{"compound": "Ti6O", "space_group": "P-31m", "system": "-2% uniaxial strain along [11-20]", "method": "r2SCAN meta-GGA", "lattice parameter a [Å]": 5.115, "lattice constant c [Å]": 4.741, "ρ_calc [g/cm³]": 4.758, "mean distance to the closest neighbouring atom [Å]": 2.082, "shortest Ti–X distance (X in the first shell) [Å]": 2.066, "longest Ti bond length in the first coordination shell [Å]": 2.094, "measured": "unstrained Ti6O (P-31m): a = 5.13, c = 4.74 Å (diffraction)"}
{"compound": "Mn3Pt", "space_group": "Pm-3m, No. 221", "method": "DFT (PBEsol)", "lattice parameter a [Å]": 3.592, "ρ_calc [g/cm³]": 12.89, "mean distance to the closest neighbouring atom [Å]": 2.540, "shortest Mn–X distance (X in the first shell) [Å]": 2.540, "longest Mn bond length in the first coordination shell [Å]": 2.540}
{"compound": "SrHfV2O8", "space_group": "C2/m, No. 12", "system": "uniaxial strain ε = +1.5% along [001]", "method": "r2SCAN meta-GGA", "lattice parameter a [Å]": 8.700, "unit-cell edge length b [Å]": 5.708, "lattice constant c [Å]": 7.454, "ρ_calc [g/cm³]": 4.451, "mean distance to the closest neighbouring atom [Å]": 1.801, "shortest O–X distance (X in the first shell) [Å]": 1.647}
{"compound": "HfZrO4", "space_group": "Pc", "method": "r2SCAN meta-GGA", "lattice parameter a [Å]": 5.078, "unit-cell edge length b [Å]": 5.051, "lattice constant c [Å]": 5.266, "ρ_calc [g/cm³]": 8.204, "mean distance to the closest neighbouring atom [Å]": 2.064, "lattice angle β of the conventional cell [degrees]": 90.17}
{"compound": "Y2ZrN3", "space_group": "C2/m, No. 12", "method": "r2SCAN meta-GGA", "lattice parameter a [Å]": 5.843, "unit-cell edge length b [Å]": 10.16, "lattice constant c [Å]": 3.361, "ρ_calc [g/cm³]": 6.330, "mean distance to the closest neighbouring atom [Å]": 2.344, "Zr–neighbour distance averaged over the 6 closest atoms [Å]": 2.332}
{"compound": "ordered Rb0.5K0.5SrSb", "space_group": "P4mm, No. 99", "method": "r2SCAN meta-GGA", "lattice parameter a [Å]": 5.649, "lattice constant c [Å]": 8.495, "ρ_calc [g/cm³]": 3.329, "mean distance to the closest neighbouring atom [Å]": 3.400, "Sr–neighbour distance averaged over the 4 closest atoms [Å]": 3.316}
{"compound": "EuGe2-type barium silicide", "method": "r2SCAN meta-GGA", "lattice parameter a [Å]": 4.057, "lattice constant c [Å]": 5.378, "ρ_calc [g/cm³]": 4.190, "mean distance to the closest neighbouring atom [Å]": 2.733, "Si–neighbour distance averaged over the 3 closest atoms [Å]": 2.443, "measured": "a = 4.061, c = 5.293 Å (polycrystal, powder XRD), density = 4.26 g/cm³ (high-pressure form, EuGe2 type)"}
{"compound": "B2 MgSc", "space_group": "Pm-3m, No. 221", "method": "r2SCAN meta-GGA", "lattice parameter a [Å]": 3.597, "ρ_calc [g/cm³]": 2.471, "mean distance to the closest neighbouring atom [Å]": 3.115, "Sc–neighbour distance averaged over the 8 closest atoms [Å]": 3.115, "measured": "a = 3.597 Å (CsCl type, 298 K)"}
{"compound": "Mo2Al", "space_group": "I4/mmm, No. 139", "method": "r2SCAN meta-GGA", "lattice parameter a [Å]": 3.224, "lattice constant c [Å]": 8.919, "ρ_calc [g/cm³]": 7.844, "mean distance to the closest neighbouring atom [Å]": 2.675}
{"compound": "ordered CdSe0.5Te0.5", "space_group": "I-42d, No. 122", "system": "under 1.5 GPa pressure", "method": "HSE06 hybrid DFT", "lattice parameter a [Å]": 6.288, "lattice constant c [Å]": 12.56, "ρ_calc [g/cm³]": 5.771, "mean distance to the closest neighbouring atom [Å]": 2.684, "shortest Te–X distance (X in the first shell) [Å]": 2.802, "longest Te bond length in the first coordination shell [Å]": 2.802}
{"compound": "Ca3Al4Sn2", "space_group": "P-62m", "method": "r2SCAN meta-GGA", "lattice parameter a [Å]": 7.372, "lattice constant c [Å]": 4.545, "ρ_calc [g/cm³]": 3.614, "mean distance to the closest neighbouring atom [Å]": 2.924}
{"compound": "distrontium copper trioxide", "space_group": "Immm, No. 71", "system": "(010) in-plane biaxial strain of +1%", "method": "r2SCAN meta-GGA", "lattice parameter a [Å]": 3.545, "unit-cell edge length b [Å]": 3.904, "lattice constant c [Å]": 12.71, "ρ_calc [g/cm³]": 5.413, "mean distance to the closest neighbouring atom [Å]": 2.148, "shortest Cu–X distance (X in the first shell) [Å]": 1.952, "measured": "Sr2CuO3 (Immm): a = 3.496 Å (X-ray powder diffraction, on the paper's own axes)"}
{"compound": "Sc2GaP", "space_group": "Cmcm", "system": "-1% biaxial strain in the (001) plane", "method": "r2SCAN meta-GGA", "lattice parameter a [Å]": 3.819, "unit-cell edge length b [Å]": 20.82, "lattice constant c [Å]": 3.866, "ρ_calc [g/cm³]": 4.117, "mean distance to the closest neighbouring atom [Å]": 2.538, "shortest Ga–X distance (X in the first shell) [Å]": 2.530}
{"compound": "Ti4Ru3Cu", "space_group": "Pmmm", "method": "r2SCAN meta-GGA", "lattice parameter a [Å]": 3.069, "unit-cell edge length b [Å]": 4.323, "lattice constant c [Å]": 8.667, "ρ_calc [g/cm³]": 8.062, "mean distance to the closest neighbouring atom [Å]": 2.649}
{"compound": "Nb3CuAu2Zn6", "space_group": "Cmmm, No. 65", "system": "uniaxial strain ε = -3.6% along [010]", "method": "r2SCAN meta-GGA", "lattice parameter a [Å]": 4.080, "unit-cell edge length b [Å]": 11.62, "lattice constant c [Å]": 7.690, "ρ_calc [g/cm³]": 10.28, "mean distance to the closest neighbouring atom [Å]": 2.665, "shortest Cu–X distance (X in the first shell) [Å]": 2.632}
{"compound": "ordered Cd0.75Hg0.25Te", "space_group": "R3m, No. 160", "system": "uniaxial strain ε = +1.5% along [1-100]", "method": "HSE06 hybrid DFT", "lattice parameter a [Å]": 4.687, "lattice constant c [Å]": 45.30, "ρ_calc [g/cm³]": 6.125, "mean distance to the closest neighbouring atom [Å]": 2.845, "shortest Te–X distance (X in the first shell) [Å]": 2.844, "longest Te bond length in the first coordination shell [Å]": 2.854}
{"compound": "Sc2C", "space_group": "P-3m1", "system": "-0.5% biaxial strain in the (0001) plane", "method": "r2SCAN meta-GGA", "lattice parameter a [Å]": 3.306, "lattice constant c [Å]": 5.666, "ρ_calc [g/cm³]": 3.156, "mean distance to the closest neighbouring atom [Å]": 2.273, "shortest C–X distance (X in the first shell) [Å]": 2.273, "longest C bond length in the first coordination shell [Å]": 2.273}
{"compound": "ordered Ge0.625Si0.375", "space_group": "R3m, No. 160", "method": "HSE06 hybrid DFT", "lattice parameter a [Å]": 3.949, "lattice constant c [Å]": 38.68, "ρ_calc [g/cm³]": 4.267, "mean distance to the closest neighbouring atom [Å]": 2.405, "shortest Si–X distance (X in the first shell) [Å]": 2.399, "longest Si bond length in the first coordination shell [Å]": 2.413}
{"compound": "Zr2N", "space_group": "I41/amd, No. 141", "system": "(001) in-plane biaxial strain of +4.5%", "method": "r2SCAN meta-GGA", "lattice parameter a [Å]": 4.726, "lattice constant c [Å]": 9.276, "ρ_calc [g/cm³]": 6.298, "mean distance to the closest neighbouring atom [Å]": 2.189, "shortest N–X distance (X in the first shell) [Å]": 2.189, "longest N bond length in the first coordination shell [Å]": 2.367}
{"compound": "YHBrI", "space_group": "P63mc, No. 186", "system": "uniaxial strain ε = -2% along [0001]", "method": "HSE06+D3", "lattice parameter a [Å]": 3.902, "lattice constant c [Å]": 14.79, "ρ_calc [g/cm³]": 5.054, "mean distance to the closest neighbouring atom [Å]": 2.624, "shortest Y–X distance (X in the first shell) [Å]": 2.253, "longest Y bond length in the first coordination shell [Å]": 2.253}
{"compound": "BaScAgS2Se", "space_group": "Cmcm", "system": "at 1 GPa", "method": "r2SCAN meta-GGA", "lattice parameter a [Å]": 4.030, "unit-cell edge length b [Å]": 13.77, "lattice constant c [Å]": 10.21, "ρ_calc [g/cm³]": 5.081, "mean distance to the closest neighbouring atom [Å]": 2.634, "shortest Se–X distance (X in the first shell) [Å]": 2.578}
{"compound": "wurtzite magnesium selenide", "space_group": "P63mc, No. 186", "method": "r2SCAN meta-GGA", "lattice parameter a [Å]": 4.222, "lattice constant c [Å]": 6.813, "ρ_calc [g/cm³]": 3.260, "mean distance to the closest neighbouring atom [Å]": 2.574, "Mg–neighbour distance averaged over the 4 closest atoms [Å]": 2.576, "measured": "a = 4.145, c = 6.723 Å (hexagonal); MgSe (rock salt, Fm-3m): density = 4.2 g/cm³"}
{"compound": "copper monoxide", "space_group": "P42/mmc, No. 131", "method": "r2SCAN meta-GGA", "lattice parameter a [Å]": 2.894, "lattice constant c [Å]": 5.125, "ρ_calc [g/cm³]": 6.154, "mean distance to the closest neighbouring atom [Å]": 1.933, "O–neighbour distance averaged over the 4 closest atoms [Å]": 1.933, "measured": "CuO (tenorite, C2/c): density = 6.5 g/cm³ (mineral specific gravity)"}
{"compound": "Ti3V3C2N4", "space_group": "P3m1, No. 156", "method": "r2SCAN meta-GGA", "lattice parameter a [Å]": 2.961, "lattice constant c [Å]": 14.53, "ρ_calc [g/cm³]": 5.669, "mean distance to the closest neighbouring atom [Å]": 2.076}
{"compound": "LaAlGe", "space_group": "I41md", "method": "DFT (PBEsol)", "lattice parameter a [Å]": 4.310, "lattice constant c [Å]": 14.73, "ρ_calc [g/cm³]": 5.789, "mean distance to the closest neighbouring atom [Å]": 2.725, "measured": "a = 4.334, c = 14.81 Å (LaPtSi-type tetragonal, single crystal, 250 K, single-crystal x-ray diffraction)"}
{"compound": "Ti2TaMo3", "space_group": "Cmmm", "method": "r2SCAN meta-GGA", "lattice parameter a [Å]": 4.526, "unit-cell edge length b [Å]": 13.38, "lattice constant c [Å]": 3.179, "ρ_calc [g/cm³]": 9.735, "mean distance to the closest neighbouring atom [Å]": 2.722}
{"compound": "ordered Cd0.25Zn0.75Se", "space_group": "R3m, No. 160", "system": "under 3 GPa pressure", "method": "HSE06 hybrid DFT", "lattice parameter a [Å]": 4.031, "lattice constant c [Å]": 39.99, "ρ_calc [g/cm³]": 5.529, "mean distance to the closest neighbouring atom [Å]": 2.452, "average Se-site bond length (4 nearest neighbors) [Å]": 2.481}
{"compound": "FeIr3", "space_group": "P4/mmm, No. 123", "method": "DFT (PBEsol)", "lattice parameter a [Å]": 3.769, "lattice constant c [Å]": 3.763, "ρ_calc [g/cm³]": 19.65, "mean distance to the closest neighbouring atom [Å]": 2.663, "shortest Ir–X distance (X in the first shell) [Å]": 2.663, "longest Ir bond length in the first coordination shell [Å]": 2.665, "measured": "FeIr3 (chengdeite, Pm-3m): density = 19.3 g/cm³ (X-ray density)"}
{"compound": "CdHg2S2Se", "space_group": "C2, No. 5", "method": "r2SCAN meta-GGA", "lattice parameter a [Å]": 7.040, "unit-cell edge length b [Å]": 4.424, "lattice constant c [Å]": 9.803, "ρ_calc [g/cm³]": 7.177, "mean distance to the closest neighbouring atom [Å]": 2.425, "lattice angle β of the conventional cell [degrees]": 95.56}
{"compound": "thortveitite-type Sc2Ge2O7", "space_group": "C2/m", "system": "-1.5% biaxial strain in the (100) plane", "method": "HSE06 hybrid DFT", "lattice parameter a [Å]": 6.624, "unit-cell edge length b [Å]": 8.589, "lattice constant c [Å]": 4.849, "ρ_calc [g/cm³]": 4.275, "mean distance to the closest neighbouring atom [Å]": 1.798, "shortest Ge–X distance (X in the first shell) [Å]": 1.720}
{"compound": "Ni7Ag", "space_group": "Fm-3m, No. 225", "method": "r2SCAN meta-GGA", "lattice parameter a [Å]": 7.139, "ρ_calc [g/cm³]": 9.468, "mean distance to the closest neighbouring atom [Å]": 2.524}
{"compound": "EuSn2", "space_group": "P-3m1", "method": "DFT (PBEsol)", "lattice parameter a [Å]": 4.599, "lattice constant c [Å]": 4.800, "ρ_calc [g/cm³]": 7.355, "mean distance to the closest neighbouring atom [Å]": 3.009, "Eu–neighbour distance averaged over the 6 closest atoms [Å]": 3.212}